Calculated properties

Formula	Space group	System	measured	Functional	Remark	Result
NbAu2	Fd-3m	-	-	DFT (r2SCAN)	-	crystal density 14.90 g/cm³; average nearest-neighbour interatomic distance 2.831 angstrom; a-axis length 7.572 angstrom; mean distance d_avg of the 6 nearest atoms from the Au site 2.677 angstrom
MnNi2As	P4/mmm	biaxially strained by -2.4% in the (001) plane, cell otherwise fixed	-	DFT (r2SCAN)	-	DOS near EF (about ±0.4 eV) 0.559 states/eV per atom; highest spin magnetic moment among all atomic sites 3.514 μB; strain energy 13.44 meV atom⁻¹; avg. in-plane stress (+ = tension) -8.252 GPa
Mg2NiGaO6	R3	-	-	SevenNet-l3i5 (machine-learned potential)	-	elastic stiffness c44 40.78 GPa; VRH Poisson's ratio 0.368; polycrystalline longitudinal sound velocity 6.866 km/s; transverse acoustic velocity vT in polycrystalline form 3.136 km/s; ΘD (elastic) 491.5 K
Mg4SSe2Te	Pmm2	at 2 GPa	-	DFT (r2SCAN)	-	calculated minimum direct band gap 2.646 eV
Y3Mg4Al2	C2/m	on the lattice of Y3In4Al2	-	hybrid DFT (HSE06)	-	DOS near EF (about ±0.2 eV) 0.564 states/eV per atom
CaIrIn	Pnma	-	-	DFT (PBEsol)	-	formation energy per atom -0.41 eV per atom
FeZn6	Fm-3m	alternating spin-up and spin-down (111) planes	-	MS-B86bl	-	DOS near EF (about ±0.4 eV) 0.362 states/eV per atom; highest spin magnetic moment among all atomic sites 1.940 μB
WPbO4	P213	-	WPbO4 (tetragonal, I41/a): formation enthalpy -1.9369 eV/atom (298 K)	AM05	doubtful: it includes the strain energy of another functional's geometry	formation energy per atom -1.89 eV per atom
CsAgCdSe2	I-4m2	-	-	evGW0@r2SCAN	-	onset energy of strong light absorption (abs. coeff. 10/μm) 3.164 eV; reflectance R at λ = 589 nm 19.98 %; refractive index at a wavelength of 589 nm 2.614; extinction coefficient at 589 nm 0.076; refractive index at a wavelength of 193 nm 2.396; extinction coefficient at 193 nm 1.301
CaScCu2Ge2	P-3m1	-	-	r2SCAN-L	-	calculated E_gap 0.00 eV
BeZn2Se2Te	P3m1	-	-	DFT (PBEsol)	-	incompressibility 64 GPa
C8H6N2O2Se4	P-1	biaxially strained by +1.6% in the (100) plane, cell otherwise fixed	-	mTASK	-	calculated E_gap 1.34 eV
Mn4Fe2GaSn	Pmmm	-	-	vdW-DF-cx	-	DOS near EF (about ±0.2 eV) 0.904 states/eV per atom; spin polarization ratio near the Fermi energy 18.02 %; highest spin magnetic moment among all atomic sites 2.264 μB
CaPdPO6	P312	on the lattice of BaPdPO6	-	SevenNet-0 (machine-learned potential)	-	elastic stiffness c44 4.93 GPa; VRH Poisson's ratio 0.331
Hf3Pb	Cmcm	-	-	HSE12s	-	DOS near EF (about ±0.2 eV) 0.642 states/eV per atom
Hf2OsIn	P4/mmm	on the lattice of Hf2FeIn	-	DFT (r2SCAN)	-	calculated E_gap 0.00 eV
Ti2WPt3	P3m1	at 12 GPa	-	r2SCAN-L	-	net magnetization 0.16 Bohr magnetons per atom
Cd2HgS3	I4/mmm	-	-	hybrid DFT (HSE06)	doubtful: it includes the strain energy of another functional's geometry	formation energy per atom -0.39 eV per atom
Zr3Ru2Pt	P4/mmm	(001)-plane biaxial strain: +3%	-	DFT (r2SCAN)	-	a-axis length 3.347 angstrom; unit-cell edge length c 9.640 angstrom; crystal density 10.32 g/cm³; average nearest-neighbour interatomic distance 2.851 angstrom; shortest Pt nearest-neighbour distance 2.878 angstrom; d_max from Pt to its first coordination shell 3.347 angstrom
tin dioxide	Pnma	-	SnO2 (P42/mnm): volume 11.91 Å³/atom (diffraction)	SevenNet-l3i5 (machine-learned potential)	-	cell volume per atom 12.2 Å³ per atom
Sc3GeN	Pm-3m	under 6 GPa	-	hybrid DFT (HSE06)	-	DOS near EF (about ±0.2 eV) 0.435 states/eV per atom
Ba3FeSn2O9	P-3m1	under 5 GPa	-	sX-LDA	-	net magnetization 0.27 Bohr magnetons per atom
ScGe3	Cmcm	-	-	rVV10	-	cell volume per atom 19.3 Å³ per atom
Fr2NiH4	I4/mmm	-	-	M06-SX	-	calculated minimum direct band gap 3.024 eV
YCuGa	C2/m	-	-	SevenNet-0 (machine-learned potential)	-	cell volume per atom 19.2 Å³ per atom
Ga2AlAs2P	P3m1	-	-	GAM	-	transverse acoustic velocity vT in polycrystalline form 3.279 km/s; ΘD (elastic) 378.8 K
CaIn2Bi	P4/mmm	-	-	DFT (PBEsol)	-	incompressibility 41 GPa
AgAlS2O8	C2/m	-	-	DFT (PBEsol)	-	formation energy per atom -1.61 eV per atom
Hf3Pd4Si4	Immm	-	-	HSE12s	doubtful: the average over energy may be far from the value at the Fermi level itself, and can even change the other way	DOS near EF (about ±0.4 eV) 0.240 states/eV per atom
Mg3Lu4Al	P4/mmm	-	-	DFT (r2SCAN)	-	DOS near EF (about ±0.2 eV) 0.718 states/eV per atom; arithmetic mean of the Voigt and Reuss shear moduli 34.44 GPa; polycrystalline Young's modulus (Hill) 84.95 GPa; elastic stiffness c11 75.37 GPa; elastic stiffness c12 41.19 GPa; elastic stiffness c13 44.13 GPa
palladium(II) bromide	Pa-3	-	-	DFT (PBEsol)	-	incompressibility 76 GPa
YAlC	Cmcm	-	-	PET-MAD-S 1.6 (machine-learned potential)	-	cell volume per atom 16.4 Å³ per atom